DFT results

Formula, Space group, Theory, Energy of formation [eV/atom], experiment
CsAuH4, "I4/mcm, no. 140", r²SCAN+rVV10, -0.1, -
Ca2TiO4, Pmc21, r2SCAN, -3.3, -
Al5GeSb4, "I-4, no. 82", r²SCAN+rVV10, -0.1, -
chalcopyrite TlCuS2, -, r²SCAN+rVV10, -0.3, "formation enthalpy -98.61 kJ/mol (298 K, EMF with liquid electrolyte)"